Computed values

| crystal | symmetry | case | observed | method | volume [Å³ per atom] |
|---|---|---|---|---|---|
| trigonal Ag1 In3 Sm2 | #156 | - | - | r2SCAN meta-GGA | 25.7 |
| Mg(OH)2 | Pna21 | - | Mg(OH)2 (P-3m1): volume = 8.20 Å³/atom (diffraction) | r2SCAN+rVV10 | 7.3 |
| CoMn2F6 | C2/m | - | - | r2SCAN+U | 11.8 |
| rhombohedral Ag1 F3 | #167 | - | - | HSE06 hybrid DFT | 15.3 |
| monoclinic Mn1 Na1 Se2 | #6 | - | - | r2SCAN meta-GGA | 25.1 |
| trigonal F6 K1 Na1 Se1 | #149 | - | - | r2SCAN+rVV10 | 16.6 |
| Na3CoF6 | R-3 | no spin | - | r2SCAN+U | 12.6 |
| cubic Li1 Sn1 Y1 | #216 | - | - | r2SCAN meta-GGA | 28.6 |
| trigonal Cu2 Hf1 S3 | #157 | - | - | GGA-PBE | 18.2 |
| tetragonal Ge1 Mg1 Zn1 | #129 | - | - | GGA-PBE | 18.6 |
| cubic Cs2 Hg3 Sn2 | #199 | - | - | r2SCAN meta-GGA | 42.9 |
| Fe2V2O7 | P-1 | - | - | r2SCAN+U | 10.2 |
| tetragonal Cl5 K2 Mn1 | #123 | - | - | r2SCANh | 28.9 |
| tetragonal Ni4 P4 Ta5 | #87 | - | - | r2SCAN meta-GGA | 13.2 |
| LiNiBe5 | P-6m2 | - | - | r2SCAN meta-GGA | 8.7 |
| monoclinic Ag1 Bi1 O2 | #11 | - | - | r2SCAN meta-GGA | 17.9 |
| tetragonal Au1 F2 Rb1 | #123 | - | - | r2SCAN meta-GGA | 20.8 |
| monoclinic Cl3 Cr1 Cs1 | #15 | - | Cl3 Cr1 Cs1 (P63mc): volume = 28.38 Å³/atom (diffraction) | r2SCAN+U+rVV10 | 27.4 |
| Cu | Fm-3m | - | volume = 11.81 Å³/atom (diffraction) | r2SCAN meta-GGA | 11.4 |
| paolovite (Pd2Sn) | - | - | - | r2SCAN meta-GGA | 16.8 |
| tetragonal Ce2 N2 Ni1 | #139 | - | - | r2SCAN meta-GGA | 15.1 |
| monoclinic Na1 Pb2 Rb1 S3 | #9 | - | - | r2SCAN+rVV10 | 30.2 |
| tetragonal Au8 In1 Y1 | #83 | - | - | GGA-PBE | 19.2 |
| Ca2SmPbN | P4/mmm | - | - | GGA-PBE | 23.9 |